First-principles data

Calculations on TiCu2Al [Fm-3m] (+2.4% biaxial (111) strain at constant perpendicular cell length) with HSE06 yield a calculated VBM–CBM gap of 0.00 eV.
Calculations on Fe2Rh5Pt [I4/mmm] ((001) plane strained biaxially by +3%) with optB86b-vdW yield a calculated VBM–CBM gap of 0.00 eV.
With HSE06, we obtain for PbMg2Cl6 [P-31m] (shear strain of +3.38% between the [1-100] and [11-20] directions) an onset energy of strong light absorption (abs. coeff. 10/μm) of 5.334 eV, a reflectance at 589 nm of 8.820 %, a n(589 nm) of 1.845, an Im(ñ) at 589 nm of 0.000, a n(193 nm) of 2.345 and an Im(ñ) at 193 nm of 0.641.
With PBEsol, we obtain for Nb2TiN3 [Immm] ((100) plane strained biaxially by +1.5%) an average volume per atom of 10.3 Å³ per atom.
Calculations on C10H12As2O8S2 [P-1] with AK13 (remark: doubtful) yield a hole conductivity effective mass (directional harmonic mean) of 3.491 m_e.
With r2SCAN, we obtain for Ta2Au2C [R-3m] an average volume per atom of 15.4 Å³ per atom.
With PBEsol, we obtain for Rb3ReO4 [Imm2] (+1.2% [001] uniaxial strain) an average volume per atom of 21.9 Å³ per atom.
With r2SCAN, we obtain for Mg2RhAl3 [R-3m] (15 GPa) an average volume per atom of 14.8 Å³ per atom.
With M11, we obtain for ordered Zn0.5Hg0.5S0.5Se0.5 [P3m1] (-4.5% biaxial (10-10) strain at constant perpendicular cell length) a calculated VBM–CBM gap of 5.84 eV.
Calculations on Ag2TiS2Te [Cmc2_1] with MACE-MPA-0 (machine-learned potential) yield a lowest Γ-point phonon frequency excluding acoustic modes (imaginary reported as negative) of 31.08 1/cm.
Calculations on skippenite (Bi2Se2Te) [R-3m] (+1.2% [0001] uniaxial strain) with GFN1-xTB (tight binding) yield a strain energy of 0.336 meV per atom and a uniaxial stress (tension positive) of 0.336 GPa.
With GW (G₀W₀@HSE06), we obtain for LiCdPS4 [I-4] a calculated minimum direct energy gap of 5.370 eV.
With r2SCAN+rVV10, we obtain for Hf2TiSe4Te2 [Cm] a near-Fermi-level density of states (DOS, window half-width ≈ 0.2 eV) of 0.203 states/eV per atom.
Calculations on C4F12O5Sb2 [C2/c] with HSE06+D3(BJ) yield a calculated VBM–CBM gap of 6.34 eV.
Calculations on EuCuSF [P4/nmm] (+1% [001] uniaxial strain) with PBEsol yield a lattice parameter a of 3.822 Å, a lattice parameter c of 8.551 Å, a density of 7.086 g/cm3, a mean nearest-neighbor separation of 2.417 Å, a minimum distance from S to its nearest neighbors of 2.388 Å and a longest S bond length in the first coordination shell of 2.388 Å. In experiments on unstrained EuCuSF (P4/nmm), a = 3.947, c = 8.643 Å.
Calculations on In3Ga4SbAs6 [R3m] with r2SCAN yield a lattice parameter a of 4.192 Å, a lattice parameter c of 72.02 Å, a density of 5.431 g/cm3, a mean nearest-neighbor separation of 2.506 Å, a minimum distance from Sb to its nearest neighbors of 2.603 Å and a longest Sb bond length in the first coordination shell of 2.825 Å.
Calculations on TlSb2 [P6/mmm] with r2SCAN yield a density of 8.537 g/cm3, a mean nearest-neighbor separation of 3.225 Å, a lattice parameter a of 5.556 Å, a lattice parameter c of 3.259 Å and a ⟨dNN⟩ (Sb site, 11-fold coordination) of 3.430 Å.
Calculations on Pt4PdNi7 [P-1] with r2SCAN yield a near-Fermi-level density of states (DOS, window half-width ≈ 0.4 eV) of 1.097 states/eV per atom, a spin polarization P close to the Fermi level of -67.18 % and a largest single-site spin moment (m_max) of 0.885 μ_B.
With LDA, we obtain for Cs3AuGe4 [Pmmn] (-0.5% [010] uniaxial strain) a hole conductivity effective mass (directional harmonic mean) of 0.445 m_e.
Calculations on NaSrHfNbO6 [F-43m] with PBEsol yield an average volume per atom of 13.0 Å³ per atom.
Calculations on Mg2BeCd3Te6 [P3m1] with GLLB-SC yield a hole conductivity effective mass (directional harmonic mean) of 0.351 m_e.
With PET-OMAD-S (machine-learned potential), we obtain for Ta2SiGe [Pmmm] an average volume per atom of 15.9 Å³ per atom.
Calculations on Ti2WAl2 [C2/m] ((001) plane strained biaxially by -2.4%) with rMS-RPBEl yield a near-Fermi-level density of states (DOS, window half-width ≈ 0.2 eV) of 0.622 states/eV per atom.
With v2-sregTM, we obtain for AgCu [P4/mmm] (remark: doubtful) an average band velocity magnitude at EF of 11.79 10⁵ m/s.